Within DFT-r2SCAN, orthorhombic ZrV₂HfSi₄ [No. 25] (at 4 GPa) is found to have a volume of 15 Å³ per atom.

trigonal Sn₂GeTe₃ [No. 164] (+1% biaxial strain in the (11-20) plane) was studied in DFT-PBEsol, where its volume equals 30 Å³ per atom.

rock-salt VO was studied in DFT (LDA), where its volume equals 9 Å³ per atom. Measurements on it find a volume of 8.57 Å³/atom (diffraction).

monoclinic Pt₂Ni₂GeSi₃ [No. 6] was studied in PET-OMat-S (machine-learned potential), where its volume equals 14 Å³ per atom.

Within DFT-PBE, tetragonal PbSrNb₂O₆ [No. 123] is found to have a volume of 14 Å³ per atom.

Within DFT-PBE, hexagonal Mn₃GeC₂ [No. 194] is found to have a volume of 10 Å³ per atom.

Within DFT-PBEsol, ZrV6N7 [R-3] is found to have a volume of 9 Å³ per atom.

trigonal Hf₂SSe₂Te [No. 156] (+2.4% biaxial strain in the (0001) plane) was studied in PBE+D3(BJ), where its volume equals 25 Å³ per atom.